Calculated properties

formula & space group & case & experimental value & functional & result \\
\hline
Sr₃PBi & P-6m2 & - & - & PBE+D3(BJ) & calculated smallest valence-to-conduction band gap at the same k-point 0.163 eV \\
Ni & - & - & volume 10.94 Å³/atom (293 K, diffraction) & MS2 & mean atomic volume 10.4 A^3/atom \\
Sn2BiTaO6 & Pmm2 & - & - & HSE06 & calculated electronic band gap 2.41 eV \\
Co2PdNi3 & P3m1 & -1.5% biaxial strain in the (0001) plane & - & PET-OMat-S (machine-learned potential) & mean atomic volume 11.4 A^3/atom \\